How well do first-principles methods describe BaTe4O9 (C2/c)?

### Volume
| source | value | notes |
|---|---|---|
| revPBE+D3 | 16.75 Å³/atom | calculated |
| DFT-PBE | 18.11 Å³/atom | calculated |
| r2SCAN+D4 | 16.73 Å³/atom | calculated |
| r2SCAN+rVV10 | 16.54 Å³/atom | calculated |
| revPBE | 19.35 Å³/atom | calculated |
| PBE0 | 17.44 Å³/atom | calculated |
| PBE+D3 | 16.89 Å³/atom | calculated |
| HSEsol | 16.52 Å³/atom | calculated |
| hybrid DFT (HSE06) | 17.48 Å³/atom | calculated |
| DFT-PBEsol | 16.7 Å³/atom | calculated |
| DFT (r2SCAN) | 17.14 Å³/atom | calculated |
| HSE06+D3 | 16.19 Å³/atom | calculated |
| B3LYP | 18.55 Å³/atom | calculated |
| DFT (LDA) | 15.76 Å³/atom | calculated |
| experiment | 16.88 Å³/atom | 293 K, diffraction |